Calculations on a (110) slab of NbPt$_{2}$ [I4/mmm] (4.8 Å thin film) with r2SCAN yield a theoretical VBM–CBM gap of 0.00 eV.
With HSE06+D3(BJ), we obtain for Sb$_{2}$TeSe$_{4}$ [C2/m] a theoretical VBM–CBM gap of 0.92 eV.
With LDA, we obtain for Y$_{2}$SiSe [I4$_{1}$/amd] a theoretical VBM–CBM gap of 0.00 eV.
Calculations on Ga$_{8}$P$_{4}$AsNSb$_{2}$ [Cm] with HSE06 yield a theoretical VBM–CBM gap of 0.00 eV.
With rev-vdW-DF2, we obtain for alpha-SnSe [Pnma] a theoretical VBM–CBM gap of 0.54 eV. In the lab, it shows a band gap of 0.99 eV (orthorhombic (GeS-type, Pnma), single crystal, 20 K, x-polarised optical absorption).
With HSE06, we obtain for a (100) slab of orthorhombic BiFeO$_{3}$ (8.3 Å thin film) (remark: not the ground state) a theoretical VBM–CBM gap of 2.14 eV.
Calculations on CdCl2 [R-3m] with HSE06@PBE yield a theoretical VBM–CBM gap of 4.77 eV. As measured, it has a band gap of 6.4 eV (single crystal, near-normal-incidence reflectance).
With PBEsol, we obtain for a (11$\bar{2}$0) slab of NiAl$_{5}$ [P$\bar{3}$m1] (8.4 Å thin film) a theoretical VBM–CBM gap of 0.00 eV.
With r²SCAN+rVV10, we obtain for a (010) slab of SrNiF$_{4}$ [Cmc2$_{1}$] (7.2 Å thin film) (remark: not the ground state) a theoretical VBM–CBM gap of 2.83 eV.
Calculations on ZrTiGe [Ima2] with HSE06 yield a theoretical VBM–CBM gap of 0.00 eV.
Calculations on a (010) slab of PbCdSn$_{2}$Te$_{4}$ [C2/m] (4.4 Å thin film) with HSE06 yield a theoretical VBM–CBM gap of 1.46 eV.
Calculations on CoNiCu$_{4}$ [P3m1] with AM05 yield a theoretical VBM–CBM gap of 0.00 eV.
With HSEsol, we obtain for ordered CdI$_{1.5}$Br$_{0.5}$ [Pm] a theoretical VBM–CBM gap of 3.24 eV.
With HSE06, we obtain for ordered HgS$_{0.5}$Te$_{0.5}$ [I$\bar{4}$2d] a theoretical VBM–CBM gap of 0.00 eV.
Calculations on a (100) slab of ordered Cs$_{0.6}$Rb$_{0.4}$I [C2/m] (7.6 Å thin film) with HSE06 yield a theoretical VBM–CBM gap of 3.58 eV.
With HSE06+D3, we obtain for a sheet of Mo2Se3Te [P2/m] (3 layers) a theoretical VBM–CBM gap of 1.38 eV. In the lab, Mo2Se3Te (alloy, P63/mmc) shows an optical gap of 1.42 eV (1 layer, photoluminescence peak).
Calculations on a (10$\bar{1}$0) slab of Cs$_{5}$CuAs$_{2}$ [R$\bar{3}$m] (8.8 Å thin film) with BEEF-vdW yield a theoretical VBM–CBM gap of 0.00 eV.
With SG4, we obtain for Ti$_{3}$MoNi$_{2}$ [P4/mmm] a theoretical VBM–CBM gap of 0.00 eV.
Calculations on a (100) slab of ZrTe$_{2}$ [C2/m] (9.5 Å thin film) with HISS yield a theoretical VBM–CBM gap of 0.00 eV.
Calculations on a 2D slab of SbS$_{2}$ [C2/m] (2-layer-thick film) with HSEsol yield a theoretical VBM–CBM gap of 1.89 eV.
With HSE03, we obtain for a (100) slab of LuCuAs$_{2}$ [P4/nmm] (5.7 Å thin film) a theoretical VBM–CBM gap of 0.00 eV.
Calculations on a (010) slab of LaPdZn$_{2}$Si [Imm2] (8.6 Å thin film) with HISS yield a theoretical VBM–CBM gap of 0.00 eV.
With rVV10, we obtain for a sheet of AuTlBr4 [C2/m] (1 layer) a theoretical VBM–CBM gap of 0.86 eV.
With r²SCAN+SOC, we obtain for a (100) slab of LaAu$_{2}$Ag$_{2}$ [I4/mmm] (8.0 Å thin film) a theoretical VBM–CBM gap of 0.00 eV.